With DFT-PBEsol, we obtain for W₂TiIrO₈ (Cmm2) an average volume per atom of 10.9 Å^3/atom.
Calculations on high quartz (SiO₂) ((101̄0) in-plane biaxial strain of +1.2%) with DFT-PBEsol yield an average volume per atom of 14.2 Å^3/atom. As measured, unstrained SiO2 (P6222) has a volume of 13.23 Å³/atom (diffraction).
With PET-MAD-S 1.6+D3(BJ) (machine-learned potential), we obtain for MgCdW2O8 (P2) (+3.6% uniaxial strain along [001]) an average volume per atom of 11.7 Å^3/atom.
With DFT-PBEsol, we obtain for TiNbMoN₃ (P3m1) an average volume per atom of 9.9 Å^3/atom.
Calculations on simple cubic Sn with DFT-r2SCAN yield an average volume per atom of 28.5 Å^3/atom. Experimentally, Sn (I41/amd) has a volume of 27.05 Å³/atom (diffraction).
With DFT-PBEsol, we obtain for Cd₅ZnS₆ (R3) ((0001) in-plane biaxial strain of -1%) an average volume per atom of 23.5 Å^3/atom.
Calculations on Ba₂ZrTiO₆ (P4/mmm) with DFT-PBEsol yield an average volume per atom of 13.7 Å^3/atom.
Calculations on MgSiP₂O₈ (Amm2) with DFT-PBEsol yield an average volume per atom of 10.3 Å^3/atom.
Calculations on LiZrNbCu (Pmm2) with SevenNet-l3i5 (machine-learned potential) (remark: doubtful: it relaxed to a cell whose proportions differ from the given one's by over 8%) yield an average volume per atom of 16.8 Å^3/atom.
Calculations on zinc-blende GaP (F4̄3m) with DFT-r2SCAN yield an average volume per atom of 20.3 Å^3/atom. In the lab, GaP (F-43m) shows a volume of 20.24 Å³/atom (diffraction).
With EAM (force field), we obtain for Ti3Ag (Pm-3m) (-1% biaxial strain in the (001) plane) an average volume per atom of 17.9 Å^3/atom. Measurements on unstrained Ti3Ag (P4/mmm) find a volume of 17.31 Å³/atom (diffraction).
With DFT-PBEsol, we obtain for MoN (P63/mmc) (-0.8% uniaxial strain along [0001]) an average volume per atom of 9.8 Å^3/atom. When unstrained MoN (P63mc) is measured, the volume is 10.01 Å³/atom (diffraction).
With DFT (LDA), we obtain for ZrMoC2 (R-3m) (-1.2% uniaxial strain along [0001]) an average volume per atom of 11.0 Å^3/atom.
Calculations on La2MnFeO6 (R-3) (+2% uniaxial strain along [0001]) with PET-OMat-S (machine-learned potential) (remark: not the ground state) yield an average volume per atom of 12.6 Å^3/atom.
Calculations on MgZn5As4 (P-42m) with PET-OMAD-S (machine-learned potential) yield an average volume per atom of 20.5 Å^3/atom.
With DFT-r2SCAN, we obtain for Mg2Pb (Fm-3m) an average volume per atom of 26.5 Å^3/atom. When it is measured, the volume is 26.38 Å³/atom (293 K, diffraction).
With PET-MAD-S 1.6 (machine-learned potential), we obtain for tetragonal WO3 (P4/ncc) an average volume per atom of 13.6 Å^3/atom. Experiment gives it a volume of 13.74 Å³/atom (diffraction).
Calculations on NbTiSi₄ (F222) with PET-OMat-S (machine-learned potential) yield an average volume per atom of 14.5 Å^3/atom.
Calculations on AlB₂N₂Sb (Cm) with PBE+D4 yield an average volume per atom of 14.3 Å^3/atom.
Calculations on KCuCl2 (P4/mmm) with SevenNet-l3i5 (machine-learned potential) yield an average volume per atom of 24.2 Å^3/atom.
Calculations on Ta₇Cr₃B₈ (P6/mmm) with DFT-PBE yield an average volume per atom of 11.1 Å^3/atom.
With DFT-PBE, we obtain for ordered In₁.₅Ga₀.₅O₃ (R32) (50% unlike-species pairs, R32 ordering) an average volume per atom of 12.4 Å^3/atom.
With EDIP (force field), we obtain for 14H-SiC ((101̄0) in-plane biaxial strain of -0.75%) an average volume per atom of 10.3 Å^3/atom. Measurements on unstrained SiC (P3m1) find a volume of 10.35 Å³/atom (diffraction).
Calculations on Cs2CdSe2O6 (R-3m) (-0.75% biaxial strain in the (10-10) plane) with DFT (LDA) yield an average volume per atom of 17.4 Å^3/atom. When unstrained Cs2CdSe2O6 (R-3m) is measured, the volume is 18.52 Å³/atom (298 K, diffraction).
With DFT-PBE, we obtain for pyrochlore Y₂Ge₂O₇ (Fd3̄m) (uniaxial strain ∥ [111]: +1.2%) an average volume per atom of 11.5 Å^3/atom. In the lab, unstrained Y2Ge2O7 (P43212) shows a volume of 13.01 Å³/atom (295 K, diffraction).
Calculations on Ti2IrPtSi4 (Pm) (-0.5% uniaxial strain along [010]) with DFT-PBE yield an average volume per atom of 14.6 Å^3/atom.
Calculations on rock-salt HoSb with SevenNet-l3i5 (machine-learned potential) yield an average volume per atom of 29.5 Å^3/atom. As measured, HoSb (Fm-3m) has a volume of 28.79 Å³/atom (diffraction).
With DFT-PBEsol, we obtain for TiWO₅ (Amm2) an average volume per atom of 12.9 Å^3/atom.
With SevenNet-l3i5+D3(BJ) (machine-learned potential), we obtain for TiSn₂S₃Se₃ (P3m1) an average volume per atom of 22.6 Å^3/atom.
Calculations on CdMn₃S₄ (P3̄m1) (pressure: 1.5 GPa) with DFT-PBE yield an average volume per atom of 17.4 Å^3/atom.
Calculations on Ca₂AsF (P3̄m1) with PET-MAD-S 1.6 (machine-learned potential) yield an average volume per atom of 23.8 Å^3/atom.
With GFN1-xTB (tight binding), we obtain for WZ AlAs an average volume per atom of 21.7 Å^3/atom. As measured, AlAs (F-43m) has a volume of 22.67 Å³/atom (diffraction).